Calculated properties

PBEsol gives BaLaZnNbO6 (P1) a G_Hill of 57.20 GPa, a VRH Young's modulus of 151.6 GPa, an isotropic Poisson ratio (VRH) of 0.326, a v_L (polycrystal) of 5.717 km s⁻¹ and a polycrystalline shear wave velocity of 2.908 km s⁻¹.
r2SCAN gives ScAgZnAl (#216) (+2% biaxial strain in the (001) plane) (remark: without LO-TO splitting) a highest phonon wavenumber at q = 0 (without LO–TO splitting) of 253 1/cm.
r2SCAN+D3(BJ) gives Ca₄AsS₂Cl (#139) a static dielectric constant κ of 11.5.
r2SCAN+D3(BJ) gives SbOF (#33) a calculated E_g of 4.00 eV.
HSE06 predicts that C15 TaV₂ (-0.8% biaxial strain in the (111) plane) has a V/N of 14.7 Å³/atom. Experiment gives unstrained TaV2 (Fd-3m) a volume of 15.29 Å³/atom (diffraction).
PET-OMAD-S (machine-learned potential) predicts that In₆NP₂As₃ (#156) has a bulk modulus B_0 of 63 GPa.
MACE-MPA-0 (machine-learned potential) predicts that BaAg₂SiSTe₃ (#8) has an E_form of -0.62 eV atom⁻¹.
r2SCAN+rVV10+SOC gives LuInSe₂ (#160) a V/N of 26.9 Å³/atom.
HSE06 predicts that Ni3FeAl4 (P4/mmm) has a lowest zone-centre optic mode frequency (negative when imaginary) of 122.1 1/cm.
HSE06 predicts that L11 CuNi (remark: doubtful) has a net magnetization of 0.53 μB per atom.
LAK gives IrRhZnAl (F-43m) (-2.4% biaxial strain in the (110) plane, other dimensions held) a near-Fermi-level density of states (DOS, window half-width ≈ 0.2 eV) of 0.219 states/eV per atom and a Fermi velocity averaged over the Fermi surface of 10.27 10⁵ m/s.
PBEsol+DMFT gives Ta₂V₂AlSn (#12) a max. long-lived d moment (PM state) of 0.274 Bohr magnetons, a max. instantaneous d moment of 1.901 Bohr magnetons and a quasiparticle mass renormalisation of 1.192.
PET-OMat-S (machine-learned potential) predicts that L12 Ni₃Sn (#221) has a V/N of 12.9 Å³/atom. Experiment gives it a volume of 13.03 Å³/atom (diffraction).
r2SCAN predicts that CsScS₂ (#194) (at 1.5 GPa) has a unit-cell edge length a of 3.840 angstrom, a lattice constant c of 15.77 angstrom, a density of 3.991 g cm⁻³, a mean nearest-neighbour (NN) spacing of 2.806 angstrom, a min. S–1NN distance of 2.613 angstrom and a distance from S to its farthest first-shell neighbor of 2.613 angstrom.
SevenNet-l3i5 (machine-learned potential) gives Sr₃AlO (#221) (on the lattice of Sr3InO) (remark: without LO-TO splitting) a highest phonon wavenumber at q = 0 (without LO–TO splitting) of 229 1/cm.
MS1 predicts that Cs₄AuAgAs₂ (#12) has an E_form of -0.48 eV atom⁻¹.